First-principles data

With r²SCAN, we obtain for Al2Cu2InSc2Sn (space group Cmmm, no. 65) (+2.25% (100) biaxial strain) a lattice constant a of 8.087 Å, a lattice constant b of 8.508 Å, a lattice constant c of 4.245 Å, a density of 5.737 g/cm³, a mean distance to the nearest neighbour of 2.901 Å and a shortest distance from Sc to its first shell of neighbours of 2.932 Å.
With HSE06, we obtain for AlCo2GaTa8 (space group P422, no. 89) (-1% (001) biaxial strain) a volume of 16.0 Å³/atom.
With rev-vdW-DF2, we obtain for α-CO (space group P213) a computed band gap of 5.82 eV.
With PBEsol, we obtain for NPtSSc (space group P4/mmm, no. 123) (remark: doubtful: two programs disagree under PBEsol) a reflectance at 589 nm of 48.55 % and an extinction coefficient at 589 nm of 2.526.
Calculations on As2BaHfO8 (space group P-3m1, no. 164) (constrained to the BaHfP2O8 lattice) with DD-RSH-CAM yield a computed smallest direct gap of 8.383 eV and a median energy of the optical transitions of 14.43 eV.
Calculations on B5N4P (space group Imm2, no. 44) with PET-MAD-S 1.6 (machine-learned potential) yield a formation energy of -0.83 eV/atom.
Calculations on Al2B2Mn (space group P4/mbm, no. 127) with r²SCAN yield a volume of 10.0 Å³/atom.
Calculations on ScAgCd2 (space group Fm-3m) with LDA yield a volume of 18.0 Å³/atom.
With r²SCAN, we obtain for Zn6CTeCl6 (space group P4/mmm) a volume of 19.3 Å³/atom.
Calculations on Ag2Ga2MgY2 (space group P-1, no. 2) (P-1 configuration) with HSE06 (remark: doubtful: it includes the strain energy of another functional's geometry) yield a formation energy of -0.40 eV/atom.
Calculations on Co3Rh (space group P-6m2, no. 187) (ε_[0001] = -1%, uniaxial) with r2SCAN+rVV10 yield a magnetic moment of 1.49 μB/atom.
With AM05, we obtain for hcp tin a volume of 26.2 Å³/atom. When Sn (I41/amd) is measured, the volume is 27.05 Å³/atom (diffraction).